PBE+D3(BJ) run on ZrBr3 (P63/mcm, no. 193), V_{Br}⁰ defect, 24-atom host supercell finished: mean outward shift of the defect site's first shell of neighbours = 0.103 Å, largest shift of a host atom = 0.152 Å
PBEsol run on rhombohedral BiAlO3 (11-20), 5.4 Å thick finished: theoretical band gap = 2.41 eV
LAK run on TaSiC2 (R3m) finished: density of states within about 0.4 eV of the Fermi level = 0.303 states/eV per atom
PBEsol run on HfZrCO (R3m, no. 160), F_{O} defect, substituted fraction x = 1/7 finished: density of states within about 0.4 eV of the Fermi level = 0.314 states/eV per atom
MACE-MPA-0 (machine-learned potential) run on YScNb2O8 (P2, no. 3) finished: volume = 12.7 Å³/atom
LDA run on NiSe (P4/nmm, no. 129), 2D form, 1-layer (remark: doubtful) finished: density of states within about 0.2 eV of the Fermi level = 1.405 states/eV per atom
LDA run on L21 TiRu2Al, Si_{Al} defect, substituted fraction x = 1/8 (remark: doubtful) finished: density of states within about 0.4 eV of the Fermi level = 0.657 states/eV per atom
HSE03 run on Li2NbBiO6 (11-20) (R-3, no. 148), 10.4 Å thick finished: theoretical band gap = 2.03 eV
PBE run on Al2CS (R3m, no. 160), Cl_{S} defect, substituted fraction x = 1/7 finished: lattice constant a = 3.450 Å, lattice constant c = 18.41 Å, mean distance from the doped site to its 4 nearest neighbours = 2.555 Å, change in volume per atom = 0.446 %
PBEsol run on CoSi2 (110) (P4/mmm, no. 123), 7.6 Å thick finished: magnetic moment = 0.00 μB/atom
LDA run on Nb2W2Se5Te3 (P3m1), neutral Te vacancy (site 3 of 3), 36-atom cell, from the pure elements (remark: doubtful: it includes the strain energy of another functional's geometry) finished: formation energy = 3.15 eV
HSE06@PBE run on ordered WS0.5Se1.5 (P3m1, no. 156), O_{i}⁰ defect, 24-atom host supercell finished: theoretical widest gap near the Fermi level = 1.167 eV, theoretical gap between filled and empty levels = 1.167 eV
PBEsol run on GeC, sheet finished: ionization potential = 4.94 eV
rSCAN run on Li4NH (001) (I41/a, no. 88), 9.8 Å thick (remark: doubtful: it includes the strain energy of another functional's geometry) finished: surface energy = 0.88 J/m2
r2SCAN run on Si2GeN4 (P21/m, no. 11), Ge_{Si}⁰ defect (site 1 of 2), 28-atom host supercell finished: mean outward shift of the defect site's first shell of neighbours = 0.075 Å, largest shift of a host atom = 0.084 Å
PBEsol run on keatite (SiO2) (P43212, no. 96), (001) slab, 4.6 Å thick finished: theoretical band gap = 1.71 eV [expt.: bulk SiO2 (amorphous, fused silica): band gap 9.0 eV (298 K)]
PBEsol run on Li2TaNbO6 (R3, no. 146), Ni_{Li} defect (site 1 of 2), substituted fraction x = 1/8 finished: substitution energy = 4.14 eV
PBE run on TiVO4 (Cmmm, no. 65), Vac_{Ti}⁰ defect, +1% biaxial strain in the (001) plane ({001} in the parent tetragonal cell), 24-atom supercell finished: mean outward shift of the defect site's first shell of neighbours = 0.204 Å, largest shift of a host atom = 0.274 Å
PBEsol run on SnTiSe4, In_{Sn} defect in a sheet, x_In = 25% finished: height between the outermost atoms = 3.208 Å, mean distance from the doped site to its 6 nearest neighbours = 2.733 Å, change in area per atom = -0.583 %
PBE run on beta-Bi2Ti4O11, Ti_{i}⁰ defect, 34-atom host supercell finished: largest shift of a host atom = 2.331 Å
LDA run on LiZnSb (11-20) (P63mc, no. 186), 6.5 Å thick finished: mean distance to the nearest neighbour = 2.630 Å, distance between the film's outermost nuclei = 4.811 Å, shortest distance between two atoms = 2.581 Å
PBEsol run on HfGeO4 (Cmmm, no. 65) finished: volume = 10.9 Å³/atom [expt.: HfGeO4 (I41/a): volume 10.34 Å³/atom (diffraction)]
vdW-DF-C09 run on HfZrO4 (I-4m2), (100) surface, 8.0 Å film finished: ionization potential = 6.66 eV
HSE06@PBE run on B1 PbTe (001), 13.1 Å thick finished: theoretical band gap = 1.54 eV [expt.: bulk PbTe (cubic, Fm-3m): band gap 0.29 eV (300 K)]
r2SCAN run on ordered AlP0.5As0.5 (Cm, no. 8), Te_{As} defect (site 2 of 2), substituted fraction x = 1/12 (remark: doubtful: it includes the strain energy of another functional's geometry) finished: substitution energy = 1.39 eV
PBE run on HfC, (001)-cut slab, slab thickness of about 12 Å finished: work function = 4.36 eV
r2SCAN run on ordered InP0.25As0.75 (Cm, no. 8), Si_{As} defect (site 4 of 4), x_Si = 16.7% finished: lattice constant a = 14.75 Å, lattice constant b = 8.560 Å, lattice constant c = 7.427 Å, mean distance from the doped site to its 4 nearest neighbours = 2.580 Å, change in volume per atom = -0.388 %
LDA run on Ti2AlN MAX phase, Zn_{Al} defect, x_Zn = 25% finished: density of states within about 0.4 eV of the Fermi level = 0.434 states/eV per atom
SevenNet-0 (machine-learned potential) run on Al6PAs3Sb2 (Pmm2), neutral Al vacancy (site 1 of 6), 24-atom cell, from the pure elements finished: formation energy = 2.87 eV
LDA run on CuGaGe2O6 (R3, no. 146), V_{O}⁰ defect (4-fold site), 40-atom host supercell finished: mean outward shift of the defect site's first shell of neighbours = -0.204 Å, largest shift of a host atom = 0.757 Å
PBE run on ZrTiCoSi2 (I-4m2), (100) surface, 3.8 Å film finished: density of states within about 0.2 eV of the Fermi level = 0.917 states/eV per atom, spin polarisation near the Fermi level = -0.58 %, largest spin moment on one atom = 0.073 μB
PBE+D3(BJ) run on ordered HfTe1.5S1.5 (Pm, no. 6), 2D form, 2 monolayers finished: mean distance to the nearest neighbour = 2.615 Å, height between the outermost atoms = 16.37 Å, mean spacing of the layers = 9.586 Å